Ag2GeSbSe4 (Pmn21)
functional: r2SCAN+rVV10
density of states at the Fermi level: 0.41 per eV per atom

intermetallic MgZr2Co2 (P4/mbm)
functional: r²SCAN
position of the reflectivity dip: 490 nm
reflectivity at the dip wavelength: 51 %

LaBS3 (C2/m)
functional: HSE06
theoretical energy gap: 2.9 eV
experimental value: LaBS3 (Pna21): band gap = 2.9 eV (powder, diffuse reflectance)

Sr6Se5S (C2/m)
functional: r2SCAN+rVV10
valence-band separation E_v1 − E_v2: 0.00 eV

ScPO4 (P63mc)
functional: r²SCAN
shortest P–O distance: 1.53 angstrom
shortest Sc–O distance: 1.95 angstrom

VNiGa (P63/mmc)
functional: r²SCAN
fractional change in magnetic moment per fractional change in volume: 1.95
bulk modulus (K): 154 GPa

CrAl18Y9Ca3SiO48 (P1)
functional: r2SCAN+U
effective hole mass 15° away from the [11−1] direction: 11 m_e
effective hole mass 20° away from the [1−10] direction: 15 m_e
m_h* (21° from c*): 22 m_e

Ta3W (P4/mmm)
functional: r²SCAN
ε_2 at 0.5 eV excluding the intraband (Drude) term: 44
ε_2 at 0.75 eV excluding the intraband (Drude) term: 13
ε_2 at 1 eV excluding the intraband (Drude) term: 7.4
ε_2 at 1.25 eV excluding the intraband (Drude) term: 6.8
ε_2 at 1.5 eV excluding the intraband (Drude) term: 8.2
ε_2 at 2 eV excluding the intraband (Drude) term: 12